When CuGa7Ti8O28 (space group P1) is calculated with DFT-HSE06, the theoretical energy gap including spin-orbit interaction is 2.20 eV, the density ρ is 4.13 g/cm³ and the energy relative to competing phases is 116 meV per atom.
When CdBeSe2 (space group Pna2_1) is calculated with DFT-r2SCAN, the net magnetic moment μ is 0.00 μ_B/atom.
When Ta6SeS (space group P4mm) is calculated with r2SCAN+D4, the net magnetic moment μ is 0.00 μ_B/atom.
When Zn2PdO4 (space group P4_122) is calculated with DFT-HSE06, the theoretical minimum direct band gap is 3.01 eV.
We ran DFT-r2SCAN on Gd2S3 (space group Pnma) and found that its modulus of elasticity in shear is 40 GPa and its modulus of elasticity is 103 GPa.
We ran r2SCAN+rVV10 on AgNb2F12 (space group P-1) and found that its formation energy per atom is -2.96 eV/atom.
When LiAl5Te8 (space group P-42m) is calculated with DFT-HSE06, the theoretical energy gap is 1.88 eV.
When LaAu2Al2 (space group P4/nmm) is calculated with DFT-r2SCAN, the net magnetic moment μ is 0.00 μ_B/atom.
When CuMgHfNb7O21 (space group P1) is calculated with DFT-r2SCAN, the density ρ is 6.07 g/cm³ and the E_coh is 6.61 eV/atom.
When TiRh6Be5 (space group Cmmm) is calculated with DFT-r2SCAN, the net magnetic moment μ is 0.00 μ_B/atom.
When the (3 1 0) facet of Zr2MoSi2 (space group P4/mbm) is calculated with DFT-r2SCAN, the E_surf is 2.39 J m-2.
When Sr2NiMoO6 (space group I4/m) is calculated with r2SCAN+U, the modulus of elasticity in shear is 61 GPa and the modulus of elasticity is 160 GPa.
When WMn4Sb4 (space group I4/m) is calculated with a learned potential, on slabs that it relaxed and DFT didn't, the Wulff-averaged surface energy from slabs optimized by a machine learning interatomic potential without DFT relaxation is 0.69 J m-2, the Wulff area fraction of the main facet family from slabs relaxed with a machine-learning potential but not with DFT is 65 %, the flatness of the equilibrium crystal shape from slabs relaxed with a machine-learning potential rather than DFT is 1, the elongation of the equilibrium crystal shape from slabs relaxed with a machine-learned potential rather than DFT is 1.83 and the Wulff shape sphericity (MLIP-relaxed slabs, no DFT relaxation) is 0.85.
When Ba9V4Sb2O24 (space group P-3m1) is calculated with DFT-r2SCAN, the bulk modulus K is 77 GPa.
We ran DFT-r2SCAN on BaPdTe2 (space group Cmcm) and found that its density ρ is 6.01 g/cm³, its energy relative to competing phases is 107 meV per atom and its E_coh is 3.81 eV/atom.
We ran DFT-r2SCAN on the (1 0 0) facet of kesterite-type Cu2ZnGeS4 and found that its E_surf is 0.75 J m-2.
When SrMg2N2 (space group P-3m1) is calculated with r2SCAN+U ΔSCF, scaled to measurement, the estimated E_abs (Ce³⁺, lowest 4f→5d) is 1.92 eV.
In experiments on Ta2O5 (Pmmm), the volume is 12.73 Å³/atom (diffraction). We ran DFT-HSE06 on Ta2O5 (space group Immm) and found that its cell volume per atom is 19.9 A^3/atom.
When Cu2Nb2Se3S (space group P2_1/c) is calculated with r2SCAN+rVV10, the net magnetic moment μ is 0.00 μ_B/atom.
We ran r2SCAN+rVV10 on SnV2I6 (space group R3m) and found that its net magnetic moment μ is 0.67 μ_B/atom.
We ran DFT-HSE06 on V10Si3O16 (space group R-3m) and found that its theoretical minimum direct band gap is 2.89 eV.
We ran DFT-r2SCAN on the (2 1 1) facet of ZrFe4Si2 (space group Pnnm) and found that its work function Φ is 4.30 eV.
We ran r2SCAN+rVV10 on InGa7N8 (space group Cm) and found that its net magnetic moment μ is 0.00 μ_B/atom.
When InAsO3 (space group R-3) is calculated with r2SCAN+rVV10, the density ρ is 5.30 g/cm³ and the E_coh is 4.39 eV/atom.